## IrNb in P4/mmm
rVV10 results
a-axis length: 2.902 Å
lattice parameter c: 3.919 Å
measured: a = 2.848, c = 3.863 Å (diffraction)

## rocksalt SrSe in Fm-3m
r2SCAN0 results
a-axis length: 6.259 Å
measured: a = 6.24 Å (NaCl type)

## PtLa in Cmcm
BLYP results
a-axis length: 4.081 Å
b lattice parameter: 11.653 Å
lattice parameter c: 4.587 Å
measured: a = 3.974, b = 11.037, c = 4.558 Å (on the paper's own axes)

## PbFeO(BO3) in Pnma
DFT (LDA) results
a-axis length: 6.529 Å
b lattice parameter: 5.577 Å
lattice parameter c: 8.169 Å
measured: a = 6.984, b = 5.974, c = 8.345 Å (diffraction, on the paper's own axes)

## CdLi2GeS4 in Pmn2_1
HSEsol results
a-axis length: 7.687 Å
b lattice parameter: 6.808 Å
lattice parameter c: 6.344 Å
measured: a = 7.737, b = 6.85, c = 6.369 Å (296 K, diffraction, on the paper's own axes)

## D022 Ni3V
r2SCAN+rVV10 results
a-axis length: 3.479 Å
lattice parameter c: 7.109 Å
measured: a = 3.54, c = 7.22 Å (D0_22)

## La5Ge3 in P6_3/mcm
MS2 results
a-axis length: 8.954 Å
lattice parameter c: 6.846 Å
measured: a = 8.96, c = 6.8 Å (hexagonal)

## NiTiSb in F-43m
revPBE results
a-axis length: 5.987 Å
measured: a = 5.872 Å (diffraction)

## ZrW2O8 in P213
DFT (LDA) results
a-axis length: 9.122 Å
measured: a = 9.154 Å (cubic)

## monoclinic CrCl3
vdW-DF-cx results
a-axis length: 5.946 Å
b lattice parameter: 10.297 Å
lattice parameter c: 6.153 Å
lattice angle β: 108.15 °
measured: a = 5.967, b = 10.332, c = 6.131 Å (single crystal, 293 K, single-crystal X-ray diffraction, on the paper's own axes)

## NaB15 in Imma
rVV10 results
a-axis length: 5.848 Å
b lattice parameter: 10.283 Å
lattice parameter c: 8.450 Å
measured: a = 5.847, b = 10.298, c = 8.415 Å (diffraction, on the paper's own axes)

## fluorite TbO2 in Fm-3m, explicit 4f valence electrons
revPBE results
a-axis length: 5.354 Å
measured: a = 5.22 Å (diffraction)

## β-FeB
DFT (LDA) results
a-axis length: 5.229 Å
b lattice parameter: 2.930 Å
lattice parameter c: 3.919 Å
measured: a = 5.51, b = 2.95, c = 4.06 Å (powder, room-temperature XRD, on the paper's own axes)

## NdTe2 in P4/nmm
revTPSS results
a-axis length: 4.465 Å
lattice parameter c: 9.112 Å
measured: a = 4.413, c = 9.026 Å (diffraction)

## AlSc2 in P6_3/mmc
vdW-DF2 results
a-axis length: 4.928 Å
lattice parameter c: 6.206 Å
measured: a = 4.888, c = 6.166 Å (Ni2In type, powder, X-ray diffraction)

## delta-Er2S3 in P2_1/m
r2SCAN+rVV10 results
a-axis length: 10.045 Å
b lattice parameter: 3.954 Å
lattice parameter c: 17.404 Å
lattice angle β: 98.66 °

## CdEr2S4 spinel
DFT-PBEsol results
a-axis length: 11.052 Å
measured: a = 11.135 Å (spinel)

## L12 Pd3Fe
DFT-PBEsol results
a-axis length: 3.827 Å
measured: a = 3.851 Å (cP4, L1_2 type)

## cubic TiBr4
DFT-HSE06 results
a-axis length: 12.319 Å
measured: a = 11.272 Å (cubic)

## L12 Pt3Lu
DFT-r2SCAN results
a-axis length: 4.068 Å
measured: a = 4.027 Å (diffraction)

## NaCl-type NdN
r2SCANh results
a-axis length: 5.153 Å
measured: a = 5.132 Å (B1)

## B6P in R-3m
r2SCAN+rVV10 results
a-axis length: 5.976 Å
lattice parameter c: 11.814 Å
measured: a = 5.992, c = 11.861 Å (rhombohedral, ceramic, hexagonal setting, powder X-ray diffraction)

## TiCu2Rb2S4 in P4_2/mcm
AM05 results
a-axis length: 5.554 Å
lattice parameter c: 13.281 Å
measured: a = 5.605, c = 13.154 Å (153 K, diffraction)

## α-Y
vdW-DF-cx results
a-axis length: 3.610 Å
lattice parameter c: 5.585 Å
measured: a = 3.647 Å

## Laves phase CsBi2 in Fd-3m
revTPSS results
a-axis length: 9.664 Å
measured: a = 9.76 Å (C15 Cu2Mg type)

## PtMn in P4/mmm
optB88-vdW results
a-axis length: 2.811 Å
lattice parameter c: 3.702 Å
measured: a = 2.83, c = 3.66 Å (diffraction)

## C54-TiSi2
r2SCAN+D3 results
a-axis length: 4.744 Å
b lattice parameter: 8.162 Å
lattice parameter c: 8.479 Å
measured: a = 4.8, b = 8.268, c = 8.552 Å (diffraction, on the paper's own axes)

## lacunar spinel Nb4GaS8
DFT (LDA) results
a-axis length: 9.840 Å
measured: a = 9.987 Å (50 K, diffraction)

## delafossite PdCoO2
RPBE results
a-axis length: 2.892 Å
lattice parameter c: 17.982 Å
measured: a = 2.831, c = 17.746 Å (delafossite 3R, hexagonal setting, powder X-ray diffraction)

## Hg3Bi2S2Cl8 in C2/m
LAK results
a-axis length: 13.302 Å
b lattice parameter: 7.569 Å
lattice parameter c: 9.466 Å
lattice angle β: 116.88 °
measured: a = 12.938, b = 7.383, c = 9.261 Å (on the paper's own axes)

## TiMgLa2O6 in P2_1/c
DFT-r2SCAN results
a-axis length: 5.556 Å
b lattice parameter: 5.584 Å
lattice parameter c: 9.620 Å
measured: a = 5.564 Å (powder XRD, on the paper's own axes)

## anatase TiO2 in I4_1/amd
LAK results
a-axis length: 3.793 Å
lattice parameter c: 9.701 Å
measured: a = 3.78, c = 9.49 Å (anatase)